First-principles data

| crystal | space group | system | theory | theoretical E_gap [eV] | observed |
|---|---|---|---|---|---|
| trigonal Sr₃Al₃Ge₂NbO₁₄ | #150 | with the lattice vectors of Sr₃Ga₃Ge₂NbO₁₄ | HSE06 | 5.49 | - |
| tetragonal TiTa₄Re₅ | #123 | with the lattice vectors of TiTa₄Mn₅ | LDA | 0.00 | - |
| monoclinic carbon diselenide | #15 | - | rVV10 | 1.62 | - |
| triclinic Hf₂NbVN₄ | #2 | P1̄ configuration, 60% heteroatomic pairs | PBEsol+SOC | 0.00 | - |
| hexagonal InGaS₃ | #169 | 3 GPa | GAM | 2.66 | InGaS3 (P61) at ambient pressure: band gap 2.73 eV (imaging spectroscopic ellipsometry) |
| La3Zn2Hg4 | C2/m | on the lattice of La3Zn2In4 | vdW-DF3-opt1 | 0.00 | - |
| LaFe2Zn2C | P4/mmm | - | r2SCAN+SOC | 0.00 | - |
| monoclinic Sc₄As₂SbSe | #10 | biaxially strained by +3.6% in the (001) plane, cell otherwise fixed | mBEEF | 0.00 | - |
| tetragonal InAlSe₂ | #123 | with the lattice vectors of InSbSe₂ | LDA | 0.00 | - |
| BaMgF2 | R-3m | - | HSE06 | 0.00 | - |
| hexagonal SrAgSb | #187 | with the lattice vectors of BaAgSb | HSE06 | 0.31 | - |
| orthorhombic Pt₃Ag | #25 | - | HSE06 | 0.00 | - |
| AlGeSb | P-3m1 | on the lattice of GaGeSb | HSE06 | 0.00 | - |
| hexagonal CaPdO₃ | #194 | 8 GPa | HSE06 | 3.02 | - |
| monoclinic MoTa₂W₅ | #6 | - | HSE03 | 0.00 | - |
| monoclinic C₂H₅N₃O₃ | #9 | 2 GPa | HSE06+D3(BJ) | 4.55 | - |